We ran HISS+SOC on orthorhombic CuGeTe (Pmn2₁, orthorhombic) and found that its theoretical band gap is 0.00 eV.
When tetradymite-type Sb2SeTe2 (R-3m) is calculated with sX-LDA (remark: doubtful: the gap is so narrow that the bands may be crossed or inverted), the theoretical band gap is 0.04 eV. When it is measured, the band gap is 0.34 eV (296 K, optical transmission).
When triclinic TaWNb₈ (P1̄, triclinic) is calculated with WC, the theoretical band gap is 0.00 eV.
When orthorhombic Hf₄N₄SO (Cmmm, orthorhombic) is calculated with AK13, the theoretical band gap is 2.11 eV.
We ran DFT-LDA on orthorhombic ScNiCu (Imma, orthorhombic) and found that its theoretical band gap is 0.00 eV.
When PbGeS2 (Amm2) is calculated with r2SCAN+rVV10+SOC, the theoretical band gap is 0.74 eV.
We ran WC on tetragonal CuAgIn₂S₄ (I4̄, tetragonal) (remark: doubtful: the gap is so narrow that the bands may be crossed or inverted) and found that its theoretical band gap is 0.05 eV.
We ran HISS+SOC on tetragonal MgAg₂SiSe₄ (I4̄2m, tetragonal) and found that its theoretical band gap is 2.25 eV.